SrH12O6Cl2 (P321): calculated and measured properties

### Lattice constant a
| source | value | notes |
|---|---|---|
| HSE06 | 7.972 Å | calculated |
| measured | 7.93 Å | J1_3 type |
| measured | 7.956 Å | trigonal |
| measured | 7.963 Å | - |

### Volume
| source | value | notes |
|---|---|---|
| r2SCAN+rVV10 | 10.28 Å³/atom | calculated |
| measured | 10.78 Å³/atom | diffraction |